Calculated properties

With EAM (force field), we obtain for CoCu3 (space group Pmm2) (remark: without LO-TO splitting) a highest optical phonon frequency at Γ of 277 cm⁻¹.
Calculations on ordered Na0.5Li0.5Te (space group P63/mmc, hexagonal) ((0001) in-plane biaxial strain of -1.5%) with DFT (PBEsol) yield a lattice parameter a of 4.704 Å, a unit-cell parameter c of 11.15 Å, a theoretical density of 4.434 g/cc, an avg. NN distance rNN of 2.977 Å, a distance from lithium to the closest atom in its first coordination shell of 3.027 Å and a longest Li bond length in the first coordination shell of 3.027 Å.
With hybrid DFT (HSE06), we obtain for GaTaAs2Br2 (space group Pm, monoclinic) (under 1 GPa) a theoretical Eg (direct) of 1.131 eV.
With PBE+U, we obtain for the silver iron chromium fluoride AgFeCrF6 (space group P42nm, tetragonal) a lattice parameter a of 5.044 Å and a unit-cell parameter c of 9.874 Å.
With PET-OMAD-S (machine-learned potential), we obtain for Ca2HfZrS6 (space group R3) (at 8 GPa) an atomic volume of 20.9 Å³ per atom.
Calculations on MnNi2SnS6 (space group Cm) (-1.5% biaxial strain in the (001) plane) with rev-vdW-DF2 yield an atomic volume of 16.7 Å³ per atom.
Calculations on the cobalt copper silicide CoCuSi4 (space group R-3m, rhombohedral) ((0001) in-plane biaxial strain of +4.5%) with DFT (r2SCAN) yield a density of states N(E) averaged over approximately EF ± 0.2 eV of 0.281 states/eV per atom.
With SevenNet-l3i5 (machine-learned potential), we obtain for simple cubic bismuth an atomic volume of 35.2 Å³ per atom. Experimentally, Bi (R-3m) has a volume of 35.07 Å³/atom (78 K, diffraction).
With DFT (PBE), we obtain for intermetallic IrCo5 (space group Amm2, orthorhombic) (under 1.5 GPa) an atomic volume of 11.5 Å³ per atom.
Calculations on In3BN4 (space group P3m1, trigonal) with hybrid DFT (HSE06) yield a theoretical VBM–CBM gap of 1.00 eV.
Calculations on InAlN2 (space group R3m) (at 1 GPa) with DFT (PBEsol) yield a lattice parameter a of 3.294 Å, a unit-cell parameter c of 16.38 Å, a theoretical density of 5.497 g/cc, an avg. NN distance rNN of 1.949 Å and a ⟨dNN⟩ (Al site, 4-fold coordination) of 1.949 Å.
With MACE-MPA-0 (machine-learned potential), we obtain for the hafnium niobium titanium oxide Hf2NbTiO8 (space group P-42m, tetragonal) a formation energy from the elements of -3.28 eV per atom.
Calculations on the copper zinc oxide CuZn2O3 (space group R3, rhombohedral) (under 5 GPa) with DFT (PBEsol) yield a lattice parameter a of 5.490 Å, a unit-cell parameter c of 15.59 Å, a theoretical density of 5.931 g/cc, an avg. NN distance rNN of 1.933 Å and a ⟨dNN⟩ (Cu site, 4-fold coordination) of 1.939 Å.
With DFT (PBEsol), we obtain for ScAl6C2Te2 (space group Pm) a density of states N(E) averaged over approximately EF ± 0.4 eV of 0.304 states/eV per atom.
Calculations on a sheet of HfPtSeSTe2 with hybrid DFT (HSE06) (remark: doubtful: the step to a band edge, which was taken from another method's bands, may not hold here) yield a WF of 4.47 eV.
Calculations on PdPt (space group Fd-3m) with DFT (LDA) yield an energy relative to the R-3m ordering of 1.042 meV atom⁻¹.
Calculations on the strontium hafnium tin oxide Sr2HfSnO6 (space group Fm-3m, cubic) with DFT (r2SCAN) yield a total (electronic + ionic) dielectric constant of 59.8.
Calculations on BaSrAu10 (space group P6/mmm) with PET-OMAD-S (machine-learned potential) yield an atomic volume of 21.0 Å³ per atom.
With DFT (LDA), we obtain for In3Al3N2Sb4 (space group P3m1) a density of states N(E) averaged over approximately EF ± 0.4 eV of 0.197 states/eV per atom.
With PET-MAD-S 1.6 (machine-learned potential), we obtain for the cesium lithium chloride CsLi2Cl3 (space group Cmcm, orthorhombic) a formation energy from the elements of -2.15 eV per atom.
With DFT (LDA), we obtain for Ge11Si3 (space group Cm, monoclinic) a theoretical VBM–CBM gap of 0.36 eV.
Calculations on Cu2SiO4 (space group I41/amd, tetragonal) with SevenNet-l3i5 (machine-learned potential) yield a formation energy from the elements of -1.40 eV per atom.
Calculations on hcp thallium ((0001) in-plane biaxial strain of -0.5%) with DFT (PBE) (remark: doubtful: the k-mesh, or the interpolation on it, may be too coarse) yield a unit-cell parameter c of 5.576 Å, a theoretical density of 10.85 g/cc, an avg. NN distance rNN of 3.477 Å, a distance from thallium to the closest atom in its first coordination shell of 3.477 Å and a lattice strain perpendicular to the (0001) planes of 0.319 %. In experiments on unstrained Tl (hcp, P63/mmc), the density is 11.87 g/cm³. In experiments on unstrained Tl (α, hcp, P63/mmc), a = 3.456, c = 5.524 Å.
Calculations on CaMgNCl (space group I-4m2, tetragonal) with DFT (r2SCAN) yield a conduction-band effective mass of 0.26 m_0.